Calculated properties

[MACE-MPA-0+D3(BJ) (machine-learned potential)] WMoSe₂Te₂ (P3m1, #156), uniaxial strain ∥ [11̄00]: -1.6%: lowest optical phonon at the zone centre (negative if imaginary) = 17.68 cm⁻¹
[DFT (PBE)] Ba₃HfTi₂O₉ (Amm2, #38), uniaxial strain ∥ [001]: -1%: volume = 14 Å³ per atom
[DFT (PBEsol)] MgZnPI (P3m1, #156), biaxial ε_∥ = +0.8%, (0001) plane: lowest optical phonon at the zone centre (negative if imaginary) = 59.49 cm⁻¹
[DFT (LDA)] MnTe (P6₃/mmc, #194): lattice constant a = 3.973 Å, lattice constant c = 5.096 Å, density = 8.704 g/cm³, mean distance to the nearest neighbour = 2.586 Å; vs lab value: MnTe (hexagonal, P63/mmc): density = 6 g/cm³ (298 K)
[DFT (PBEsol)] Hf₂VN₃ (P2/m, #10), biaxial ε_∥ = +2.4%, (001) plane: density of states within about 0.4 eV of the Fermi level = 0.433 states/eV per atom, spin polarisation near the Fermi level = 22.43 %, largest spin moment on one atom = 1.366 μB, energy relative to the unstrained cell = 16.80 meV/atom, mean in-plane stress, positive in tension = 10.88 GPa
[DFT (PBEsol)] Ga₃AlO₆ (R3, #146): lattice constant a = 4.950 Å, lattice constant c = 13.35 Å, density = 5.842 g/cm³, mean distance to the nearest neighbour = 1.909 Å
[MACE-MPA-0+D3(BJ) (machine-learned potential)] K₈SeS₃ (Pm3̄m, #221) (remark: without LO-TO splitting): highest zone-center phonon = 180 cm⁻¹
[DFT (PBEsol)] Ge2SeTe (Cm), -1% biaxial strain in the (010) plane: energy relative to the unstrained cell = 1.670 meV/atom, mean in-plane stress, positive in tension = -1.057 GPa
[PW91] SnSiO₄ (Cmmm, #65): volume = 10 Å³ per atom
[PET-MAD-S 1.6 (machine-learned potential)] CGeSi₄ (Imm2, #44): shear modulus (Hill average) = 66.75 GPa, Young's modulus (Hill average) = 166.8 GPa, Poisson's ratio (Hill average) = 0.249, Vickers hardness (empirical estimate) = 10.08 GPa, longitudinal speed of sound in a polycrystal = 7.822 km/s, transverse speed of sound in a polycrystal = 4.520 km/s
[GW (G0W0 from PBE)] Ge₃Si (R3m, #160), sheared by +3.6% between the [0001] and [112̄0] axes: calculated smallest direct gap = 0.854 eV
[DFT (PBE)] ZrSi₃Ge₄ (Pmm2, #25): density of states within about 0.2 eV of the Fermi level = 0.177 states/eV per atom
[EAM (force field)] Au₃Cu₄ (Imm2, #44), biaxial ε_∥ = +2%, (001) plane (remark: doubtful: it relaxed to a cell whose proportions differ from the given one's by over 8%): energy relative to the unstrained cell = 6.791 meV/atom, mean in-plane stress, positive in tension = 4.081 GPa
[DFT (r2SCAN)] Cu₃NbSe₂S₂ (Cmm2, #35), biaxial ε_∥ = +1%, (001) plane: electron effective mass = 1.09 electron masses
[DFT (r2SCAN)] HfO2 (P42/nmc), at 4 GPa (remark: without LO-TO splitting): highest zone-center phonon = 687 cm⁻¹; vs lab value: HfO2 (P21/c) at ambient pressure: highest zone-centre phonon = 773 cm⁻¹ (Raman scattering)
[HSE03] ScIn2AlO6 (Cm), +2% biaxial strain in the (010) plane: calculated band gap = 3.8 eV